Calculated properties

compound; symmetry; case; expt.; functional; remark; result
MgVI4; R-3m; -; -; r²SCAN+D3(BJ); -; mean atomic volume 33.4 Å³/atom
BaLa2SnO6; R3; -1.5% uniaxial strain along [0001]; -; PET-MAD-S 1.6 (machine-learned potential); -; mean atomic volume 16.8 Å³/atom
Cu2HfP2; P-3m1; -; -; BEEF-vdW; -; average DOS within approximately ±0.2 eV of the Fermi level 0.121 states/eV per atom
TiMo3S4Te4; P3m1; +1% [11-20] uniaxial strain, lateral dimensions fixed; -; rVV10; -; "average DOS within approximately ±0.4 eV of the Fermi level 0.399 states/eV per atom; energy difference ΔE with respect to the unstrained lattice 0.788 meV/atom; uniaxial stress (tension positive) 1.137 GPa"
Hf2GeSb3; P-4m2; -; -; r²SCAN; -; "mass density 9.873 g/cm3; average nearest-neighbour interatomic distance 2.917 Å; a-axis length 3.942 Å; c 8.604 Å; average distance from the Ge site to its 8 nearest neighbors 2.878 Å"
LaYMo2N6; Pm; -; -; revTPSS; doubtful: it includes the strain energy of another functional's geometry; formation energy per atom -0.82 eV atom⁻¹
ZrZn2; P-62m; -; ZrZn2 (Fd-3m): volume 16.86 Å³/atom (diffraction); r²SCAN; -; mean atomic volume 16.8 Å³/atom
TaMo3Ni2; Fmm2; -; -; SevenNet-l3i5 (machine-learned potential); -; formation energy per atom -0.13 eV atom⁻¹
Mn8C3N; C2/m; -; -; GGA-PBEsol; -; calculated E_gap 0.00 eV
PdAuAgIn2; P3m1; -; -; HSE; -; average DOS within approximately ±0.2 eV of the Fermi level 0.334 states/eV per atom
ZrPd3B; Pm-3m; -; -; r²SCAN; -; lowest Γ-point phonon frequency excluding acoustic modes (imaginary reported as negative) -87.26 cm^-1
Ir2TiGa; Fm-3m; -; -; WC; -; "average DOS within approximately ±0.2 eV of the Fermi level 1.320 states/eV per atom; Fermi-surface average of v_F 1.870 10⁵ m/s"
CdZn2SeTe2; I-4m2; -; -; LAK; doubtful: it includes the strain energy of another functional's geometry; formation energy per atom -0.65 eV atom⁻¹
SnPb3CGe3; P3m1; -; -; rMS-RPBEl; -; average DOS within approximately ±0.2 eV of the Fermi level 0.266 states/eV per atom
YInGaAlN4; Pm; -; -; r²SCAN; without LO-TO splitting; ω_max(Γ) 723 cm^-1
Zn2AlBiO6; R3; (11-20) plane strained biaxially by -3%, remaining dimensions unchanged; -; GGA-PBEsol; -; calculated min. direct gap 1.040 eV